Simulation summary

Formula & Symmetry & Case & Theory & Remark & Result & measured \\
\hline
CsCuBr3 & I4/mmm & - & HSE06 & - & cell volume per atom 33.1 Å³ per atom & CsCuBr3 (C2221): volume 30.98 Å³/atom (diffraction) \\
Co2MoTi3Si3 & Amm2, No. 38 & +2% equibiaxial strain in (001), other strain components zero & GGA-PBEsol & - & DOS within ~0.2 eV of E_F 0.604 states/eV per atom; energy difference ΔE with respect to the unstrained lattice 14.27 meV per atom; mean in-plane normal stress in the tension-positive convention 8.151 GPa & - \\
HfPo & P6_3/mmc, No. 194 & - & OFR2 & - & cell volume per atom 24.6 Å³ per atom & volume 23.95 Å³/atom (diffraction) \\
C4H8N3O4P & P1, No. 1 & - & LDA & doubtful & conduction-band effective mass 5.09 m₀ & - \\